Q: What does PET-OMat-S (machine-learned potential) give for Fe-site Cu in FeAu<sub>7</sub> in I4/mmm (1 of 4 replaced) (remark: doubtful)?
A: The substitution energy is -0.85 eV.

Task: estimate the PBEsol result for HfSiO<sub>4</sub> in P2<sub>1</sub>.
Answer: mean distance from Hf to its 4 nearest neighbours 1.932 Å

Q: What does r²SCAN give for HfNi<sub>2</sub>Si<sub>2</sub>(100) surface in I4/mmm (film 5.6 angstroms in thickness)?
A: The work function is 4.69 eV.

Q: What does r²SCAN give for a neutral vacancy on the Te sublattice (3-fold site) in ordered Sb<sub>2</sub>Se<sub>1.5</sub>Te<sub>1.5</sub> in P-1 (30-atom cell, μ<sub>i</sub> = μ<sub>i</sub>(pure element))?
A: The defect formation energy is 1.24 eV.

Task: estimate the PBE result for Rb<sub>2</sub>PtS<sub>2</sub>(100) surface in Immm (film 5.5 angstroms in thickness).
Answer: mean distance to the nearest neighbour 2.685 Å, distance between the film's outermost nuclei 4.451 Å and shortest distance between two atoms 2.272 Å

Task: estimate the PBEsol result for Ga<sub>4</sub>C in R-3m (remark: doubtful: it includes the strain energy of another functional's geometry).
Answer: energy of formation 0.32 eV per atom

Task: estimate the r²SCAN result for PbSb2O6-type CaSb<sub>2</sub>O<sub>6</sub> in P-31m.
Answer: energy of formation -2.07 eV per atom

Q: What does PBEsol give for RuPdSi<sub>2</sub>(001) surface in P2<sub>1</sub> (film 4.7 angstroms in thickness)?
A: The surface energy is 1.43 J/m².

Task: estimate the r²SCAN result for LiBi in P4/mmm.
Answer: density of states within about 0.2 eV of the Fermi level 0.310 states/eV per atom and mean Fermi velocity 13.92 10⁵ m/s

Q: What does PET-MAD-S 1.6 (machine-learned potential) give for a neutral native Ba interstitial in ordered BaGe<sub>0.5</sub>Si<sub>0.5</sub> in Amm2 (28-atom cell, μ<sub>i</sub> = μ<sub>i</sub>(pure element))?
A: The defect formation energy is 2.26 eV.

Task: estimate the PBE+D3(BJ) result for a free-standing 2D crystal of TiZrPTe<sub>2</sub> in C2/m (1-layer slab).
Answer: mean distance to the nearest neighbour 2.644 Å, height between the outermost atoms 6.600 Å, lattice constant a 3.685 Å and lattice constant b 6.405 Å

Task: estimate the PBE result for MgHfTiO<sub>5</sub>(100) surface in C2/m (film 10.0 angstroms in thickness).
Answer: ionization potential 7.37 eV

Task: estimate the r²SCAN+D3(BJ) result for a neutral vacancy on the Se sublattice (next to 2 Bi and 1 Sb) in BiSbSeTe<sub>2</sub> in P1 (supercell of 30 atoms).
Answer: computed widest gap near the Fermi level 0.355 eV and computed gap between filled and empty levels 0.355 eV

Experiment gives Sr2NiMoO6 (I4/m) an ordered moment of 1.88 μB (for Ni, at 20 K, by neutron diffraction, on a powder).
Task: estimate the r²SCAN result for Sr2NiMoO6 in I4/m.
Answer: largest spin moment on one atom 1.693 μB

Q: What does LDA give for ordered ZnS<sub>0.5</sub>Se<sub>0.5</sub> in Pmc2<sub>1</sub>?
A: The volume is 20.6 Å³ per atom.

Q: What does PBEsol give for ordered Mg<sub>0.5</sub>Zn<sub>0.5</sub>Te in Cm (remark: doubtful)?
A: The static permittivity is 9.8.

Task: estimate the RPBE result for a neutral vacancy on the Ga sublattice (site 4 of 6) in Ga<sub>6</sub>PAs<sub>2</sub>Sb<sub>3</sub> in Pm (supercell of 24 atoms) (remark: doubtful).
Answer: net spin moment of the cell 0.206 μB and largest spin moment on one atom 0.045 μB

Task: estimate the PET-MAD-S 1.6 (machine-learned potential) result for Bi-site Sn (site 2 of 2) in Pb<sub>2</sub>Bi<sub>2</sub>Te<sub>5</sub> in Cm (1 of 8 replaced).
Answer: substitution energy 0.03 eV

Task: estimate the r²SCAN result for Ga<sub>2</sub>AlIn<sub>3</sub>P<sub>4</sub>As<sub>2</sub> in Cm.
Answer: energy of formation -0.44 eV per atom

Q: What does PBE+D3(BJ) give for Al<sub>5</sub>GaAs<sub>6</sub> in P31m (remark: doubtful: it includes the strain energy of another functional's geometry)?
A: The energy of mixing from GaAs and AlAs in the P63mc structure is 1.742 meV/atom.

Task: estimate the PBE result for a neutral Zn antisite on the Mg site (site 1 of 2) in Mg<sub>2</sub>Zn<sub>5</sub>O<sub>7</sub> in R3m (supercell of 42 atoms).
Answer: computed widest gap near the Fermi level 0.951 eV and computed gap between filled and empty levels 0.951 eV

Q: What does PBEsol give for HfZr<sub>2</sub>CN<sub>2</sub> in P-3m1?
A: The energy of formation is -1.66 eV per atom.

Q: What does r²SCAN give for Cr<sub>3</sub>Si(110) surface in Fm-3m (film 8.0 angstroms in thickness) (remark: doubtful)?
A: The density of states within about 0.2 eV of the Fermi level is 0.649 states/eV per atom, the spin polarisation near the Fermi level is -14.36 % and the largest spin moment on one atom is 2.751 μB.

Q: What does LDA give for RuRh(100) surface in C2 (film 12.6 angstroms in thickness)?
A: The work function is 5.09 eV.